NaFe2O3 (sodium iron oxide) (space group P-3m1), -0.75% uniaxial strain parallel to [1-100] by MACE-MPA-0 (machine-learned potential) (remark: not the ground state) => energy relative to the unstrained cell 0.261 meV/atom, uniaxial stress, positive in tension -1.007 GPa
In2GaAlSe6 (space group P-6m2) by PBE+D3(BJ)-ATM => formation energy -0.46 eV per atom
NaBiTi2O6 (sodium bismuth titanium oxide) (space group P4/mmm) by DFT (PBE) (remark: doubtful) => hole mass (harmonic mean over directions) 1.520 m_e
LiNbSe3 (lithium niobium selenide) (space group P4mm) by MACE-MPA-0 (machine-learned potential) (remark: without LO-TO splitting) => highest zone-center phonon frequency 364 cm⁻¹
Cu2SnGeO6 (space group R3) by AM05+U => net magnetic moment 0.20 μB per atom
Ru-Ir compound Ru3Ir (space group Pmm2) by PET-OMAD-S (machine-learned potential) => volume 13.5 Å³ per atom
Mn3O4 (manganese oxide) (space group Fd-3m), at a pressure of 8 GPa by DFT (PBEsol) => volume 9.4 Å³ per atom [measured: Mn3O4 (I41/amd) at ambient pressure: volume 11.25 Å³/atom (295 K, diffraction)]
zinc-blende ZnS (space group F-43m), +1% uniaxial strain along [110] by PET-MAD-S 1.6 (machine-learned potential) => volume 19.7 Å³ per atom [measured: unstrained ZnS (F-43m): volume 19.78 Å³/atom (diffraction)]
Li-Pt-In compound Li2PtIn (space group F-43m) by PET-OMAD-S (machine-learned potential) => bulk modulus 78 GPa
Ac-Zn-Sn compound Ac2ZnSn (space group Fm-3m), -1% biaxial strain parallel to (001) by MACE-MPA-0 (machine-learned potential) => lowest optical phonon at the zone centre (negative if imaginary) 70.61 cm⁻¹
PbHgSe2 (lead mercury selenide) (space group P3m1) by DFT-LDA (remark: doubtful: it includes the strain energy of another functional's geometry) => formation energy -0.22 eV per atom
Sn2Sb2Se5 (space group Cm), -2% uniaxial strain parallel to [100] by SevenNet-0 (machine-learned potential) => volume 29.4 Å³ per atom
RbNaO8I2 (space group R-3m) by SevenNet-l3i5+D3(BJ) (machine-learned potential) => lowest optical phonon at the zone centre (negative if imaginary) 45.50 cm⁻¹
Ti3N2O3 (space group Cmc2_1) by DFT (PBEsol) => volume 11.4 Å³ per atom
ZnGeCl6, sheet, fixed ZnGeBr6 cell by PBE0@PBE => computed band gap 4.37 eV
InAlPAs (space group Pmm2), at a pressure of 2 GPa by HSE06@PBE => computed band gap 1.77 eV